Computed values

Zn2(Se2O4)(SeO3) [P1] / r2SCAN+rVV10 / enthalpy of formation -1.05 eV per atom
LiAsF6 [Fm-3m] / DFT (r2SCAN) / enthalpy of formation -2.57 eV per atom
Cu₂GaZn [Pnma] / DFT (r2SCAN) / enthalpy of formation -0.10 eV per atom
C₂PWZr₂ [R3m] / DFT (r2SCAN) / enthalpy of formation -0.81 eV per atom
β-AsLiSe₂ / hybrid DFT (HSE06) / enthalpy of formation -0.61 eV per atom
hexagonal GeSb₂Te₄ / r2SCAN+D4 / enthalpy of formation -0.10 eV per atom [measured: formation enthalpy = -79.14 kJ/mol, or -0.1172 eV/atom (layered tetradymite-like, 298 K, silver-saturated, extrapolated from 455-505 K, EMF of galvanic cells)]
Ga2ZrS4 [P3m1] / r2SCAN+rVV10 / enthalpy of formation -1.21 eV per atom
SbY [P6₃/mmc] / DFT (r2SCAN) / enthalpy of formation -1.36 eV per atom [measured: SbY (NaCl type, Fm-3m): formation enthalpy = -53 kcal/mol]
AuSbTe2 [P3m1] / hybrid DFT (HSE06) / enthalpy of formation -0.05 eV per atom
ordered Na₀.₅Li₀.₅TlS₂ [I4̄m2] / DFT (r2SCAN) / enthalpy of formation -0.66 eV per atom
Ra2Pd2Ag [Immm] / DFT (r2SCAN) / enthalpy of formation -0.40 eV per atom
H₃Pd₂Sr [Immm], non-spin-polarized / DFT (r2SCAN) / enthalpy of formation -0.47 eV per atom
H₆Ni₂YZr [Amm2] / DFT (r2SCAN) / enthalpy of formation -0.52 eV per atom
Br₂ClNa [P4/mmm] / r2SCAN+rVV10 / enthalpy of formation -0.96 eV per atom
AgPSb₆Te₂ [R3̄m] / r2SCAN+rVV10 / enthalpy of formation 0.05 eV per atom
Ti3Ta2Mo2Zn [P4/mmm] / DFT (r2SCAN) / enthalpy of formation -0.14 eV per atom
Ba₂F₂O₂ [C2/m] / r2SCAN+rVV10 / enthalpy of formation -3.18 eV per atom
BSZr₂ [P6₃/mmc] / DFT (r2SCAN) / enthalpy of formation -1.38 eV per atom
LaMg4Pd2Pt2 [I4/mmm] / DFT-PBEsol / enthalpy of formation -0.76 eV per atom
BiF₁₅Zr₃ [R3m] / DFT (r2SCAN) / enthalpy of formation -3.72 eV per atom
ordered CuBr₀.₅Cl₀.₅ [P4̄m2] / r2SCAN+D4 / enthalpy of formation -0.43 eV per atom
BaNI [C2/m] / r2SCAN+rVV10 / enthalpy of formation -1.28 eV per atom
CuLiPdSi [F4̄3m] / DFT (r2SCAN) / enthalpy of formation -0.43 eV per atom
Zr4InC2S [P-6m2] / DFT (r2SCAN) / enthalpy of formation -1.20 eV per atom
B₂Li₂O₆Si [Fdd2] / DFT (r2SCAN) / enthalpy of formation -2.66 eV per atom
Bi₂PtZr₆ [P6̄2m] / DFT (r2SCAN) / enthalpy of formation -0.61 eV per atom
ScCN₂H(CN₂) [Cm] / DFT (r2SCAN) / enthalpy of formation -0.55 eV per atom
P₂Si [P4̄2₁m] / hybrid DFT (HSE06) / enthalpy of formation -0.13 eV per atom
CaNa₂Pt [Cmcm] / DFT (r2SCAN) / enthalpy of formation -0.43 eV per atom
AsTe₂Th [Cmcm] / r2SCAN+rVV10 / enthalpy of formation -0.97 eV per atom
I₃Sb [Immm] / rev-vdW-DF2 / enthalpy of formation -0.28 eV per atom [measured: I3Sb (R-3): formation enthalpy = -100.4 kJ/mol (298 K)]
B33 HfNi / DFT (r2SCAN) / enthalpy of formation -0.50 eV per atom [measured: formation enthalpy = -96.7 kJ/mol, or -0.501 eV per atom (by direct synthesis calorimetry)]